Computed values

| compound | symmetry | system | experimental value | theory | calculated electronic band gap [eV] |
|---|---|---|---|---|---|
| stishovite (SiO2) | P42/mnm | - | optical gap 8.75 eV (single crystal, 290 K, optical absorption threshold) | DFT-r2SCAN | 5.96 |
| Ca2P | R-3m | (11-20) surface, 18.7 Å film | - | DFT-PBE | 0.00 |
| BiSb3Se4Te2 | Pm | nanosheet, layer number N = 1 | - | PBE+D3(BJ) | 0.89 |
| hafnium molybdenum sulfide (HfMoS4) | Cm | - | - | PBE+D3(BJ) | 0.00 |